Calculated properties

formula	symmetry	observed	theory	result
triclinic C11H12N2O3S	P-1, triclinic	-	r2SCAN+rVV10 shifted to the HSE06 gap	refractive index in the long-wavelength limit 1.81; high-frequency dielectric constant 3.26; real refractive index (589 nm) 1.86; birefringence Δn at long wavelengths 0.216; Δn(589 nm) 0.240; Abbe's number 22
CaFe4(PO4)4	P1	-	r2SCAN+U shifted to the HSE06 gap	refractive index in the long-wavelength limit 1.65; high-frequency dielectric constant 2.71; real refractive index (589 nm) 1.67; birefringence Δn at long wavelengths 0.023; Δn(589 nm) 0.042; absorption threshold for vertical transitions at α = 1 μm⁻¹ 2.06 eV
Na2BiSnCl8	P2/m	-	r2SCAN+rVV10 shifted to the HSE06 gap	refractive index in the long-wavelength limit 2.19; high-frequency dielectric constant 4.79; real refractive index (589 nm) 1.92; birefringence Δn at long wavelengths 0.677; Δn(589 nm) 0.223; absorption threshold for vertical transitions at α = 1 μm⁻¹ 1.06 eV
rhombohedral AgSiP	R3m, rhombohedral	-	r2SCAN shifted to the HSE06 gap	refractive index in the long-wavelength limit 3.33; high-frequency dielectric constant 11.1; real refractive index (589 nm) 4.00; birefringence Δn at long wavelengths 0.111; Δn(589 nm) 0.342; absorption threshold for vertical transitions at α = 1 μm⁻¹ 1.72 eV
LiSiH6I	P1	-	r2SCAN+rVV10 shifted to the HSE06 gap	refractive index in the long-wavelength limit 1.63; high-frequency dielectric constant 2.67; real refractive index (589 nm) 1.66; birefringence Δn at long wavelengths 0.043; Δn(589 nm) 0.046; Abbe's number 32
Tl4Nb2S11	P-1	-	r2SCAN+rVV10 shifted to the HSE06 gap	refractive index in the long-wavelength limit 2.78; high-frequency dielectric constant 7.72; real refractive index (589 nm) 3.35; birefringence Δn at long wavelengths 0.052; Δn(589 nm) 0.339; absorption threshold for vertical transitions at α = 1 μm⁻¹ 1.91 eV
tetragonal ZnCs3Br5	I4/mcm, tetragonal	refractive index = 1.686 (at 589 nm, greatest principal value)	r2SCAN+rVV10 shifted to the HSE06 gap	refractive index in the long-wavelength limit 1.73; high-frequency dielectric constant 2.99; real refractive index (589 nm) 1.76; birefringence Δn at long wavelengths 0.000; Δn(589 nm) 0.000; Abbe's number 36
rhombohedral UTm3Tl3S8	R-3m, rhombohedral	-	r2SCAN+rVV10 shifted to the HSE06 gap	refractive index in the long-wavelength limit 2.39; high-frequency dielectric constant 5.73; real refractive index (589 nm) 2.65; birefringence Δn at long wavelengths 0.012; Δn(589 nm) 0.261; absorption threshold for vertical transitions at α = 1 μm⁻¹ 2.10 eV